DFT-LDA gives LiLa4AuO8 (Cmmm) (remark: doubtful) a calculated bandgap energy of 1.12 eV.
As measured, PtFe (P4/mmm) has an ordered moment of 2.8 μB (for Fe). GGA-PBE gives cubic PtFe (Pm3̄m) (remark: not the ground state) a D(E) averaged from about 0.2 eV below to about 0.2 eV above EF of 1.395 states/eV per atom, a mean Fermi velocity ⟨vF⟩ of 3.040 10⁵ m/s, a spin polarization near EF of -81.07 % and a maximum atom-resolved spin moment of 3.097 Bohr magnetons.